Computed values

crystal & symmetry & system & theory & remark & calculated minimum direct band gap [eV] & measured \\
\hline
cubic BeWO₄ & No. 216 & - & optB86b-vdW & - & 4.948 & - \\
zinc-blende InP & F-43m & +1.5% biaxial strain in the (111) plane & GW (G0W0@PBEsol) & - & 0.913 & unstrained InP (cubic (-43m), F-43m): band gap 1.35 eV \\
rock-salt KF & - & +3% biaxial strain in the (001) plane & PBE0@PBE & - & 8.870 & unstrained KF (Fm-3m): band gap 10.5 eV \\
antifluorite Li₂S & - & at 3 GPa & AM05 & - & 4.687 & - \\
cubic CsAu & No. 221 & - & PBEsol & - & 1.314 & - \\
tetragonal BeZnS₂ & No. 115 & -1.2% uniaxial strain along [100] & r2SCAN & - & 3.572 & - \\
Mg2SiO4 & Fd-3m & at 5 GPa & BLYP & - & 5.593 & Mg2SiO4 (forsterite, Pnma) at ambient pressure: band gap 8.7 eV (300 K, normal-incidence specular reflectance) \\
Ga3P2Sb & I-4m2 & on the lattice of Ga3As2Sb & LDA & doubtful: the gap is so narrow that the bands may be crossed or inverted & 0.132 & Ga3P2Sb (alloy, F-43m): band gap 1.65 eV (film) \\